| compound | space group | case | experiment | method | remark | result |
|---|---|---|---|---|---|---|
| cubic Mg2Sn | - | - | formation enthalpy -74 kJ/mol (fluorite type, from Mg and grey Sn) | r2SCAN+D3 | - | E_form -0.26 eV/atom |
| TbVO4 | I41/amd | - | C11 240 GPa, C12 55 GPa | r2SCAN+rVV10 | - | shear modulus (isotropic average) 53.1 GPa; polycrystalline Young's modulus E 142 GPa; polycrystalline Poisson's ratio ν 0.340; elastic stiffness coefficient c11 272 GPa; elastic stiffness coefficient c12 51.9 GPa; elastic stiffness coefficient c13 91.4 GPa |
| CuAlTe2 | I-42d | - | a = 5.976, c = 11.8 Å (chalcopyrite, 298 K) | r2SCAN+D3 | - | cell parameter a 6.006 Å; unit-cell edge length c 11.938 Å |
| fluorite CaF2 | - | - | formation enthalpy -1214 kJ/mol (fluorite, 298 K) | r2SCAN0 | - | E_form -4.33 eV/atom |
| EuVO4 | I41/amd, #141 | using the r²SCAN-relaxed structure | - | B3LYP | - | calculated bandgap energy 3.45 eV |
| K2Si2O5 | Cc, #9 | - | volume 15.15 Å³/atom (150 K, diffraction) | GGA-PBEsol | - | volume 15.4 A^3/atom |
| Gd2O3 | Ia-3, #206 | - | - | BLYP | - | site-resolved spin magnetic moment of Gd 6.80 μB |
| NiCr2O4 | Fd-3m, #227 | - | C11 252 GPa (spinel), C12 140 GPa (spinel), C44 83.5 GPa (spinel) | PBE+U | in the listed cell's axes, as a mean over any domains of the calculated Imma structure | elastic stiffness coefficient c11 234 GPa; elastic stiffness coefficient c12 142 GPa; elastic stiffness coefficient c13 142 GPa; elastic stiffness coefficient c33 234 GPa; elastic stiffness coefficient c44 71.2 GPa; elastic stiffness coefficient c66 71.2 GPa |
| triclinic Ag2Mo2O7 | - | - | - | RPBE | it relaxed far from the starting structure | E_form -1.45 eV/atom |
| antifluorite Li2Te | - | - | - | r2SCAN+rVV10 | - | calculated bandgap energy 2.86 eV |
| cubic SrTiO3 | Pm-3m | - | - | HSE06+D3 | - | highest Γ-point phonon frequency including LO-TO splitting 816 cm⁻¹ |
| zinc-blende ZnS | F-43m | - | bulk modulus 77.1 GPa (sphalerite, 298 K, adiabatic) | GGA-PBE | - | bulk modulus 69 GPa |
| Sr2SnS3F2 | Pnma, #62 | - | a = 5.936, b = 18.842, c = 5.949 Å (diffraction, on the paper's own axes) | GGA-PBE | - | lattice constant b 19.098 Å; unit-cell edge length c 6.028 Å |
| NaCl-type LaSb | - | - | volume 33.93 Å³/atom (diffraction) | optB86b-vdW | - | volume 34.3 A^3/atom |
| CeRu4P12 | Im-3 | - | band gap 0.08 eV (filled skutterudite, NMR) | revTPSS | - | calculated bandgap energy 0.22 eV |
| weissbergite (TlSbS2) | - | - | static permittivity 11.891 (300 K) | r2SCAN+rVV10 | with the DFT code's ε∞ | static ε_r 43.8 |
| TaPt3 | P21/m, #11 | - | - | rVV10 | - | cell parameter a 4.979 Å; lattice constant b 5.657 Å; unit-cell edge length c 9.484 Å; angle between the a and c axes 100.61 ° |
| SnGeS3 | P21/c, #14 | structure relaxed with r2SCAN+rVV10 | band gap 2.23 eV | r2SCAN+rVV10 with independent particles and HSE06's gap, where absorption reaches 1 per μm | by direct transitions alone, 0.28 eV above the indirect gap | calculated optical bandgap 2.45 eV |
| Ta2NiS5 | Cmcm | - | a = 3.415, b = 12.146, c = 15.097 Å (orthorhombic, earlier experimental structure determination, on the paper's own axes) | PBE+D3 | - | cell parameter a 3.375 Å; lattice constant b 11.969 Å; unit-cell edge length c 15.022 Å |
| MnPSe3 | R-3, #148 | - | band gap 2.29 eV (295 K, optical transmission) | GGA-PBE | - | calculated min. direct gap 1.12 eV |
| NaInSe2 | R-3m, #166 | - | volume 23.79 Å³/atom (diffraction) | revPBE | - | volume 25.8 A^3/atom |
| B2 HoRh | - | - | formation enthalpy -174 kJ/mol, or -0.904 eV/atom (298 K, high temperature calorimetry) | rev-vdW-DF2 | - | E_form -0.92 eV/atom |
| cubic AlAs | - | - | volume 22.67 Å³/atom (diffraction) | MS2 | - | volume 22.7 A^3/atom |
| AlB2-type TaB2 | - | - | - | r2SCAN+D4 | - | elastic stiffness coefficient c33 469 GPa; elastic stiffness coefficient c44 227 GPa; elastic stiffness coefficient c66 243 GPa |